Q: What does DFT (LDA) give for MoAsBr (R3m, rhombohedral)?
A: The theoretical minimum direct energy gap is 0.791 eV.

Q: What does DFT (LDA) give for Hf$_{8}$O$_{13}$ (R-3, rhombohedral) ((10-10) plane strained biaxially by +1.6%)?
A: The theoretical minimum direct energy gap is 0.895 eV.

Q: What does GW (G0W0 from PBEsol) give for ordered GaP$_{0.5}$As$_{0.5}$ (Pmn2$_{1}$, orthorhombic) ((001) plane strained biaxially by +2%)?
A: The theoretical minimum direct energy gap is 1.544 eV.
In the lab, GaP0.5As0.5 (alloy, F-43m) shows a smallest direct gap of 2.04 eV (polycrystal, 1e+17 carriers per cm³, 300 K, electroreflectance).

Q: What does GW (G0W0 from PBEsol) give for ordered ZnS$_{0.5}$Se$_{0.5}$ (P3m1, trigonal)?
A: The theoretical minimum direct energy gap is 2.231 eV.

Task: estimate the DFT-PBE result for YBi$_{2}$O$_{4}$Cl (P4/mmm, tetragonal) (uniaxial strain ∥ [001]: +0.75%).
Answer: theoretical minimum direct energy gap 1.716 eV

Q: What does LAK give for Sc4GaN5 (C2/m)?
A: The theoretical minimum direct energy gap is 1.881 eV.

Task: estimate the DFT-HSE06 result for a sheet of As2Te3 (+1.5% uniaxial strain along a shortest lattice vector).
Answer: theoretical minimum direct energy gap 1.202 eV

Task: estimate the GW (G0W0 from PBE) result for wurtzite ZnO (uniaxial ε_[0001] = +3%, ε$_{⊥}$ = 0).
Answer: theoretical minimum direct energy gap 1.870 eV
As measured, unstrained ZnO (P63mc) has a band gap of 3.37 eV (powder, 10 K, photoluminescence).

Q: What does DFT-HSE06 give for 1T-HfSe$_{2}$ (P-3m1, trigonal)?
A: The theoretical minimum direct energy gap is 2.174 eV.
Experimentally, it has a smallest direct gap of 2.02 eV (1T, reflectivity).

Task: estimate the GW (G0W0 from PBE) result for wurtzite MgTe.
Answer: theoretical minimum direct energy gap 3.556 eV
In the lab, it shows a band gap of 3.49 eV (β, wurtzite, direct).

Task: estimate the HSE06@PBE result for PbZnSnSe$_{4}$ (I-4, tetragonal).
Answer: theoretical minimum direct energy gap 1.827 eV

Q: What does HSE06@PBE give for Rb$_{2}$SiF$_{6}$ (Fm-3m, cubic) (uniaxial strain ∥ [111]: +1%)?
A: The theoretical minimum direct energy gap is 9.550 eV.

Q: What does DFT-PBE give for a sheet of Zr2SnPtSe8?
A: The theoretical minimum direct energy gap is 0.428 eV.

Task: estimate the PBE0@PBE result for Na$_{3}$In$_{2}$Cl$_{5}$ (C2/m, monoclinic).
Answer: theoretical minimum direct energy gap 4.413 eV

Task: estimate the PBE0 result for GaAl$_{5}$P$_{6}$ (Pmm2, orthorhombic).
Answer: theoretical minimum direct energy gap 2.957 eV

Q: What does DFT-PBE give for NaPF$_{4}$ (R-3m, rhombohedral)?
A: The theoretical minimum direct energy gap is 3.139 eV.

Q: What does HSE06@PBE give for Tl2LiInCl6 (P-3m1) (+2% uniaxial strain along [0001])?
A: The theoretical minimum direct energy gap is 4.919 eV.

Q: What does GLLB-SC give for Al$_{3}$P$_{2}$As (C222, orthorhombic) ((001) plane strained biaxially by +0.8%)?
A: The theoretical minimum direct energy gap is 2.485 eV.

Q: What does optB86b-vdW give for a two-dimensional crystal of WTiMoS$_{6}$ (+1% in-plane uniaxial strain perpendicular to the shortest lattice vector, other dimensions fixed)?
A: The theoretical minimum direct energy gap is 0.278 eV.

Q: What does HSE03 give for Ti3SiO8 (P2/m) (-1.2% biaxial strain in the (001) plane)?
A: The theoretical minimum direct energy gap is 2.783 eV.

Q: What does PW91 give for SiC (P3m1, trigonal)?
A: The theoretical minimum direct energy gap is 2.896 eV.
When SiC (3C, F-43m) is measured, the smallest direct gap is 6.0 eV (298 K).

Q: What does mBJ give for Ti$_{2}$N$_{2}$O (Cmc2$_{1}$, orthorhombic)?
A: The theoretical minimum direct energy gap is 2.806 eV.

Task: estimate the PBE0@PBE result for ordered Ge$_{1.5}$Si$_{1.5}$N$_{4}$ (P-6, hexagonal) ((0001) plane strained biaxially by -1.5%).
Answer: theoretical minimum direct energy gap 5.736 eV

Q: What does HSE06@PBE give for a two-dimensional crystal of SnSe?
A: The theoretical minimum direct energy gap is 1.114 eV.

Task: estimate the DFT-PBEsol result for ordered Ga$_{0.5}$Al$_{0.5}$N (P3m1, trigonal).
Answer: theoretical minimum direct energy gap 2.814 eV

Task: estimate the DFT-PBE result for Tl$_{6}$TeO$_{6}$ (R-3, rhombohedral) (uniaxial strain ∥ [1-100]: +2.25%).
Answer: theoretical minimum direct energy gap 1.551 eV

Task: estimate the HSE06@PBE result for Na$_{3}$As (Fm-3m, cubic) (uniaxial ε_[110] = -1.5%, ε$_{⊥}$ = 0).
Answer: theoretical minimum direct energy gap 0.892 eV

Task: estimate the HSEsol result for beta-MoSi2 (P6222).
Answer: theoretical minimum direct energy gap 1.126 eV

Q: What does GW (G0W0 from PBE) give for wurtzite AlAs (P6$_{3}$mc, hexagonal)?
A: The theoretical minimum direct energy gap is 2.567 eV.
Measurements on AlAs (zincblende, F-43m) find a smallest direct gap of 3.14 eV (300 K, transmission).

Task: estimate the GW (G0W0 from PBE) result for zinc-blende AlP (F-43m).
Answer: theoretical minimum direct energy gap 4.221 eV
In experiments on it, the smallest direct gap is 3.62 eV.

Task: estimate the DFT-HSE06 result for Rb5CuSe3 (P-62m).
Answer: theoretical minimum direct energy gap 1.400 eV

Task: estimate the GW (G0W0 from PBE) result for antifluorite K$_{2}$S.
Answer: theoretical minimum direct energy gap 4.152 eV